DFT results

| Formula | Symmetry | Case | Functional | Remark | Result | lab value |
|---|---|---|---|---|---|---|
| indium (In) | I4/mmm | +3% uniaxial strain along [001] | GGA-PBEsol | doubtful: the k-mesh, or the interpolation on it, may be too coarse | strain energy E_s 2.724 meV atom⁻¹; uniaxial stress (tension positive) 1.115 GPa | - |
| silver sulphide (Ag2S) | Cmcm | - | B1WC | - | volume per atom 19.7 Å³ per atom | Ag2S (P21/c): volume = 18.95 Å³/atom (diffraction) |
| Ba3ScO | Pm-3m | - | LDA | - | mean density of states in a window of roughly ±0.2 eV centred on E_F 1.655 states/eV per atom | - |
| CuPN2 | I-42d | +1.6% biaxial strain in the (100) plane, other dimensions held | HSE | - | computed direct gap E_g,dir 3.792 eV; strain energy E_s 7.134 meV atom⁻¹; avg. in-plane stress (+ = tension) 7.622 GPa | - |